Calculated properties

As measured, unstrained Sb (R-3m) has a volume of 30.20 Å³/atom (diffraction). We ran PET-OMAD-S (machine-learned potential) on rhombohedral antimony [R-3m] (-2% isotropic strain within the (10-10) plane) and found that its mean atomic volume is 29 Å^3/atom.
In experiments on LiZnP (F-43m), the volume is 16.08 Å³/atom (diffraction). When lithium zinc phosphide (LiZnP) [F-43m] is calculated with rev-vdW-DF2, the mean atomic volume is 16 Å^3/atom.